First-principles data

Calculations on InAl4As4Sb in #160 with rev-vdW-DF2 yield an average electron effective mass of 0.07 m₀.
Calculations on TlGa4AlSb6 in #156 with DFT (r2SCAN) yield a frequency of the lowest Γ-point optical mode (negative values denote imaginary frequencies) of 22.30 cm⁻¹.
Calculations on PdTeI2 in P21/m with r2SCAN+rVV10 yield a near-Fermi-level density of states (DOS, window half-width ≈ 0.4 eV) of 0.186 states/eV per atom.
Calculations on FeMn3PtNi4 in #44 with DFT-PBEsol (remark: not the ground state) yield a volume per atom of 11.6 Å^3/atom.
With DFT (LDA), we obtain for Rb2InBiI6 in #146 an average electron effective mass of 0.21 m₀.
Calculations on WMo3Se4Te4 in P3m1 with DFT (r2SCAN) (remark: doubtful: it includes the strain energy of another functional's geometry) yield a formation energy from the elements of -0.45 eV per atom.
Calculations on Ca2WO5 in #15 with MACE-MPA-0 (machine-learned potential) yield a volume per atom of 13.8 Å^3/atom.
Calculations on CsRbAuBi in #40 with CAM-B3LYP yield a calculated E_g^dir of 3.636 eV.
Calculations on ordered Mg0.5Cd0.5Se in #26 with hybrid DFT (HSE06) yield a calculated E_g^dir of 2.550 eV.
With DFT-PBEsol, we obtain for Cu2O in #224 (+2.25% uniaxial strain along [111]) a volume per atom of 12.5 Å^3/atom. Experimentally, unstrained Cu2O (Pn-3m) has a volume of 12.96 Å³/atom (diffraction).
Calculations on LaN in P63/mmc with rSCAN (remark: doubtful: it includes the strain energy of another functional's geometry) yield an energy difference ΔE with respect to the wurtzite phase of 263.4 meV per atom.
With DFT-PBEsol, we obtain for Sc2CoAg in #123 (at 3 GPa) a volume per atom of 16.5 Å^3/atom.